[DFT-HSE06] NaRhTe₂ (space group P3̄m1): calculated smallest direct gap = 1.137 eV
[r2SCAN+rVV10] TiNbN (space group P4/nmm): formation energy = -1.30 eV per atom
[DFT-r2SCAN] ordered Sc₀.₅Ga₀.₅N (space group P4mm): volume = 10.5 Å³ per atom
[SevenNet-0 (machine-learned potential)] SrRhGe3 (space group I4mm), at 10 GPa: lowest optical phonon at the zone centre (negative if imaginary) = 29.58 cm⁻¹
[MACE-MPA-0 (machine-learned potential)] Zr₂NiAl₈ (space group P4/mmm): formation energy = -0.49 eV per atom
[DFT-PBEsol] RhB (rhodium monoboride) (space group Immm): density of states within about 0.2 eV of the Fermi level = 0.467 states/eV per atom, mean Fermi velocity = 3.546 10⁵ m/s, Drude plasma energy (mean over directions) = 4.397 eV, resistivity times mean free path, ρλ (mean over directions) = 11.22 10⁻¹⁶ Ω m²
[MACE-MPA-0 (machine-learned potential)] Co₃CuAl₂ (space group P4mm), -1.5% biaxial strain in the (001) plane: energy relative to the unstrained cell = 1.583 meV/atom, mean in-plane stress, positive in tension = -1.328 GPa
[DFT-HSE06] LaTlOSe₂ (space group Aem2): volume = 23.7 Å³ per atom
[DFT-PBEsol] In5Ga2Sb5As2 (space group R3m), at 3 GPa: volume = 29.4 Å³ per atom
[HISS] MgNb₂Ir₃ (space group P4/mmm): volume = 15.4 Å³ per atom
[DFT-PBEsol] Cu₃Sb (copper(I) antimonide) (space group I4/mmm): phonon-limited resistivity at 300 K = 9.7 μΩ cm
[DFT-r2SCAN] SrGa2O4 (space group Pnma): lowest optical phonon at the zone centre (negative if imaginary) = 85.96 cm⁻¹
[DFT (LDA)] rock-salt HfN (space group Fm-3m): volume = 11.0 Å³ per atom; vs measured: volume = 11.53 Å³/atom (diffraction)
[DFT-PBEsol] Cs3RhF6 (space group R-3): formation energy = -2.37 eV per atom
[DFT-HSE06] Ti2Pd2Au2InAl (space group P-4m2): calculated band gap = 0.00 eV
[DFT-HSE06] half-Heusler HfPtGe: electron effective mass = 0.85 electron masses